DFT results

r²SCAN run on ordered InAs0.75P0.25 in P-43m, cubic finished: calculated direct band gap = 0.303 eV
r2SCANh run on As2Cd2Sr in P-3m1, trigonal finished: calculated direct band gap = 1.243 eV
r²SCAN run on GeO8Si2Ti in P3m1, trigonal finished: calculated direct band gap = 5.093 eV
HSEsol run on AlCu2GaO4 in P-3m1 finished: calculated direct band gap = 4.034 eV
HSEsol run on BiO6Pb2V in Amm2, orthorhombic finished: calculated direct band gap = 2.016 eV
PBE0@PBE run on ZrO2 (zirconia) in I4/m, tetragonal finished: calculated direct band gap = 6.950 eV [experiment: ZrO2 (monoclinic, P21/c): smallest direct gap 5.3 eV (electron energy loss spectroscopy)]
WC run on BN, sheet, -1.5% biaxial strain in its plane finished: calculated direct band gap = 4.774 eV
WC run on PbSSnTe in R3m, rhombohedral (remark: doubtful: the gap is so narrow that the bands may be crossed or inverted) finished: calculated direct band gap = 0.139 eV
revPBE run on RbLaTa2O7 in P4/mmm, +1% biaxial strain in the (110) plane finished: calculated direct band gap = 2.517 eV
PW91 run on ordered Si0.5Ge0.5 in P-3m1, trigonal (remark: doubtful: the gap is so narrow that the bands may be crossed or inverted) finished: calculated direct band gap = 0.018 eV
r2SCAN+rVV10 run on AlBiO3 in P63/mmc, hexagonal, in the unit cell of LuAlO3 finished: calculated direct band gap = 1.937 eV
PBE0@PBE run on AlTaO4 (aluminum tantalate) in Cmc21, orthorhombic finished: calculated direct band gap = 5.808 eV
GGA-PBE run on MgO6Zn5 in Cm, monoclinic finished: calculated direct band gap = 1.058 eV
PBE0 run on Cu2S3SeSnZn in P1, triclinic, [010] axis strained uniaxially by +1.2% finished: calculated direct band gap = 1.860 eV
HSE06@PBE run on ordered Cs0.5Rb0.5InCl3 in F-43m, cubic finished: calculated direct band gap = 2.747 eV
PBE0@PBE run on HfLaNO2 in Pmma, orthorhombic, 3 GPa finished: calculated direct band gap = 3.195 eV [experiment: HfLaNO2 (Pnma) at ambient pressure: band gap 3.35 eV]